Computed values

Formula & Symmetry & System & Theory & Remark & Calculated least direct gap [eV] & expt. \\
\hline
Ba3Ho2P4S16 & Pbcn & - & HSE06+D3 & 4f levels left out & 3.37 & - \\
CuAs2O4 & P42/mbc & - & r2SCAN0 & - & 5.18 & - \\
tetragonal Cs$_2$Hg$_6$S$_7$ & P4$_2$nm, #102 & geometry: r2SCAN-rVV10 & an optimally tuned hybrid with spin-orbit coupling & - & 1.92 & band gap 1.61 eV \\
CdSb & Pbca & on the r2SCAN+rVV10 structure & G0W0@HSE06 & - & 0.80 & - \\
B1 RbBr & - & geometry: r2SCAN-rVV10 & r2SCANh & - & 5.60 & band gap 7.4 eV (rocksalt) \\
rhombohedral Bi$_2$Se$_3$ & R$\bar{3}$m, #166 & - & MS2 & - & 0.67 & band gap 0.27 eV (tetradymite, 298 K) \\
Ba2SmInTe5 & Cmc21 & - & optB86b-vdW & 4f levels left out & 0.57 & - \\
xenotime-type LuPO$_4$ & - & - & r2SCAN0 & - & 9.38 & optical gap 8.6 eV (host exciton creation energy) \\